[r2SCAN] marcasite-type FeP2 (Pnnm): calculated band gap = 0.7 eV [measured: band gap 0.37 eV]
[RPBE] CaF2-type PtAl2 (111), film thickness 6.8 Å: calculated band gap = 0.0 eV [measured: bulk PtAl2 (Fm-3m): band gap 0 eV (a metal, no gap)]
[LDA] AlB2-type MoB2 (11-20), film thickness 4.5 Å: work function = 5.5 eV
[PBE+D3(BJ)] monoclinic Bi2Sb2SeTe5 (Pm, no. 6), 2D slab, 2 monolayers: mean distance to the nearest neighbour = 2.966 Å, height between the outermost atoms = 17.54 Å, mean spacing of the layers = 10.01 Å
[MACE-MPA-0 (machine-learned potential)] K2SnTe3 (Cmce), (001) surface, 13.3 Å film: surface energy = 0.1 J/m2
[PET-OMat-S (machine-learned potential)] Hg5S3Se2 (R3m), (11-20) surface, 8.5 Å film: surface energy = 0.1 J/m2
[PBEsol] hexagonal Al2CO (P-6m2, no. 187), neutral vacant carbon site, 32-atom host supercell, chemical potentials taken from the elemental phases (remark: doubtful): formation energy = 4.2 eV
[PBE+D3(BJ)] rhombohedral In4AlP2As3 (11-20) (R3m, no. 160), film thickness 6.4 Å: electron affinity = 4.4 eV
[LDA] trigonal GeC5 (11-20) (P3m1, no. 156), film thickness 4.1 Å (remark: doubtful: it includes the strain energy of another functional's geometry): surface energy = 1.9 J/m2
[HSE03] orthorhombic GeSc2Se2Te2 (100) (Imm2, no. 44), film thickness 8.6 Å: calculated band gap = 0.9 eV
[vdW-DF-cx] Hf2SeS3, sheet: calculated band gap = 1.0 eV
[PET-OMat-S (machine-learned potential)] orthorhombic Mg3AsSb (Pmm2, no. 25), neutral interstitial magnesium, 30-atom host supercell, chemical potentials taken from the elemental phases: formation energy = 0.4 eV